Computed values

Within LDA, a 2D sheet of indium monosulfide [#194] (1 layer) is found to have an IP of 6.6 eV.

NiRu5 [#31] was studied in rVV10 (remark: doubtful: it includes the strain energy of another functional's geometry), where its E_form equals 0.1 eV atom⁻¹.

The (110) surface of Fe [Fm-3m] (8.4 Å film) was studied in revPBE (remark: doubtful), where its vacuum work function equals 4.3 eV. As measured, Fe (phase not stated) has a work function of 4.5 eV (single crystal, (110) face, stepped surface).

Within PBE, CuAl2-type iron digermanide (remark: not the ground state) is found to have a magnetic moment per atom of 0.4 Bohr magnetons per atom.

Within r2SCAN, sodium tetrasulfide [#122] is found to have a computed widest gap in the density of states around EF of 2.257 eV and a computed gap between the highest occupied and lowest unoccupied levels of 2.257 eV.

A thin film exposing the (001) face of CuNi3Pt2 (about 12 Å thick ({101} on the underlying tetragonal axes), with Pd for the outermost Ni) was studied in RPBE (remark: doubtful), where its vacuum work function equals 5.1 eV.

Within PBE, RuSi2 [#225] is found to have a lattice constant a of 5.677 angstrom, a theoretical density of 5.707 g/cm³, a ⟨dNN⟩ of 2.458 angstrom and an average nearest-neighbor distance around Ru (CN = 8) of 2.458 angstrom.

CaSi4 [#69] was studied in PBE, where its density of states within about 0.4 eV of the Fermi energy equals 0.364 states/eV per atom.

the orthorhombic zinc germanium nitride(100) surface [#33] (10.9 Å film) was studied in HSE06@PBE, where its computed minimum direct energy gap equals 2.400 eV. Experimentally, bulk ZnGeN2 (Pna21) has a band gap of 3.3 eV (approximate value).

Within PET-OMat-S (machine-learned potential), a substitutional Mg impurity at the Si site (site 6 of 8) in SnSi2 [#156] (1 in 32) is found to have a substitution energy E_sub of 1.0 eV.

Bi substituting for Si in TiSiO4 [F-43m] (1 in 4) was studied in r2SCAN, where its computed widest gap in the density of states around EF equals 2.973 eV and its computed gap between the highest occupied and lowest unoccupied levels equals 0.756 eV.

Within PBEsol, PtRu3 [#44] is found to have a density of states within about 0.2 eV of the Fermi energy of 1.063 states/eV per atom and a mean carrier speed at the Fermi energy of 3.943 10⁵ m/s.

Within PBEsol, L12 AlPt3 is found to have a lattice constant a of 3.870 angstrom, a theoretical density of 17.55 g/cm³, a ⟨dNN⟩ of 2.736 angstrom and a shortest interatomic distance of 2.736 angstrom. In experiments on AlPt3 (Pm-3m), a = 3.876 Å (Cu3Au type). In experiments on AlPt3 (phase not stated), the density is 17.453 g/cm³ (X-ray).

A neutral Kr interstitial in GeSi5N8 [Pm] (28-atom cell, from the pure elements) was studied in revTPSS (remark: doubtful: it includes the strain energy of another functional's geometry), where its formation enthalpy equals 4.6 eV.

Within PBEsol, the (010) surface of Zr2GaBi [Amm2] (3.9 Å film) is found to have a ⟨dNN⟩ of 2.776 angstrom, a height difference between the highest and lowest nuclei in the film of 3.321 angstrom and a shortest interatomic distance of 2.642 angstrom.

Within PBE+rVV10L, the (010) face of herzenbergite (tin monosulfide) (6.0 Å film) is found to have an electron affinity (EA) of 4.3 eV. Experiment gives SnS (Pnma) an electron affinity of 3.65 eV (single crystal, 300 K, XPS and IPES).

Within PBEsol, the GaTi2SeS2(100) surface [#5] (3.5 Å film) is found to have a surface energy σ of 0.8 J m⁻².

Within PBE0@PBE, a substitutional Si atom in cubic diamond (carbon) (1 in 32) is found to have a computed widest gap in the density of states around EF of 5.445 eV and a computed gap between the highest occupied and lowest unoccupied levels of 5.445 eV. In the lab, undoped C (diamond, Fd-3m) shows a band gap of 5.48 eV (CVD).

Within HSEsol, the wurtzite indium arsenide(11-20) surface (4.3 Å film) is found to have a computed VBM–CBM gap of 2.4 eV. In the lab, InAs (wurtzite, P63mc) shows a band gap of 0.44 eV (nanostructure, 300 K, polarized photocurrent spectroscopy).

AlSb [I-4m2] was studied in LDA (remark: doubtful: it includes the strain energy of another functional's geometry), where its E_form equals 0.1 eV atom⁻¹. When AlSb (zincblende, F-43m) is measured, the formation enthalpy is -50.4 kJ/mol, or -0.261 eV/atom (298.15 K).

GaAl2AsP2 [Imm2] was studied in GW (G0W0@PBEsol), where its computed VBM–CBM gap equals 2.1 eV.

BiNa [#123] was studied in PBE, where its E_form equals -0.3 eV atom⁻¹. Measurements on BiNa (P4/mmm) find a formation enthalpy of -15.6 kcal/mol (298 K).

the wurtzite copper hydride(10-10) surface (12.2 Å film) was studied in PBE, where its electron affinity (EA) equals 3.9 eV.

Within HSE06@PBE, the zinc silicon nitride(11-20) surface [#166] (8.5 Å film) is found to have a computed minimum direct energy gap of 2.498 eV.

Within LDA, a substitutional Cl impurity at the S site (next to 3 Mo) in MoTiS4 [#187] (25% Cl) (remark: doubtful) is found to have a density of states within about 0.4 eV of the Fermi energy of 0.614 states/eV per atom.

RbAsO3 [#221] was studied in PBEsol, where its density of states within about 0.4 eV of the Fermi energy equals 0.308 states/eV per atom, its Hill-averaged shear modulus GH equals 115.3 GPa, its modulus of elasticity (Hill average) equals 261.7 GPa, its single-crystal elastic constant C11 equals 245.8 GPa, its single-crystal elastic constant C12 equals 55.95 GPa and its single-crystal elastic constant C44 equals 131.4 GPa.

Within PBE+D3(BJ), a 2D sheet of Sn3S2Se4 [#12] (2 layers) is found to have a computed minimum direct energy gap of 0.779 eV.

Within PBE+D3(BJ), BiSrBaCl [#123] (remark: doubtful: it includes the strain energy of another functional's geometry) is found to have an E_form of -1.6 eV atom⁻¹.

Within PBEsol, AlB3N4 [#6] is found to have a V/N of 8 Å³ per atom.

The (10-10) surface of Zr3CN2 [P-3m1] (5.6 Å film) was studied in PBEsol, where its surface energy σ equals 3.0 J m⁻².

A neutral In vacancy in Ca4In2N [I41/amd] (28-atom cell, from the pure elements) was studied in PET-OMat-S (machine-learned potential), where its formation enthalpy equals 1.7 eV.

A neutral native Si interstitial in CdSiMoO6 [#149] (27-atom cell) was studied in PBE (remark: doubtful: the moment doesn't fit the electron count, so bands are partly filled on this k-mesh), where its total magnetic moment per cell equals 2.194 μB and its maximum spin magnetic moment on a single atom equals 0.620 μB.